delta-TiH2 [Fm-3m] / BLYP (remark: doubtful: it includes the strain energy of another functional's geometry) / energy of formation: -0.4 eV per atom [observed: formation enthalpy = -130.3 kJ/mol (reaction calorimetry with H2 gas at 323 K)]
anatase-type ZrO2 [I4_1/amd, tetragonal] / TPSS (remark: doubtful: it includes the strain energy of another functional's geometry) / energy of formation: -3.5 eV per atom [observed: ZrO2 (phase not stated): formation enthalpy = -1080 kJ/mol, or -3.731 eV/atom (298 K)]